When SnSe2 (P-3m1) is measured, the volume is 25.64 Å³/atom (diffraction). According to vdW-DF3-opt2, 1T-SnSe₂ has a volume of 26.1 Å³/atom.
At the PBEsol level, zincblende MgSe shows a volume of 26.2 Å³/atom.
According to r2SCAN+D3(BJ), cubic Ca₂AuAs (Fm3̄m) has a volume of 23.1 Å³/atom.
Experimentally, GaN (P63mc) has a volume of 11.52 Å³/atom (diffraction). According to Tersoff (force field), α-GaN has a volume of 11.4 Å³/atom.
At the PET-OMat-S (machine-learned potential) level, hexagonal Zr₃Ti₃Ga₂P (P6̄2m) shows a volume of 17.9 Å³/atom.
According to HSE06, tetragonal LaMgAsO (P4/nmm) has a volume of 20.4 Å³/atom.
According to BEEF-vdW, hexagonal Pd₃Ni₃GeSi₂ (P6̄) has a volume of 13.3 Å³/atom.
According to r2SCAN+SOC, orthorhombic Ag₃Si (Cmmm) has a volume of 16.7 Å³/atom.
At the optB86b-vdW level, orthorhombic CsSnH (Ama2) shows a volume of 33.0 Å³/atom.
According to LDA, NaSr2O6I (R-3) has a volume of 13.2 Å³/atom.
According to HSE06, monoclinic ordered PbSi₀.₅Ge₁.₅ (Cm) (under 2 GPa) has a volume of 26.7 Å³/atom.
According to LDA, RbNaMgO2 (C2/c) (at 15 GPa) has a volume of 12.9 Å³/atom.
At the OFR2 level, cubic Na₂RuBr₆ (Fm3̄m) shows a volume of 27.6 Å³/atom.
At the r2SCAN level, orthorhombic Al₃Cu₂Ni (Imma) shows a volume of 14.5 Å³/atom.
According to PBEsol, rhombohedral NaLi₂BiBr₆ (R3̄) (+0.75% (0001) biaxial strain) has a volume of 29.0 Å³/atom.
At the PBEsol level, monoclinic Na₂ZnPbSeS₃ (Cm) shows a volume of 26.1 Å³/atom.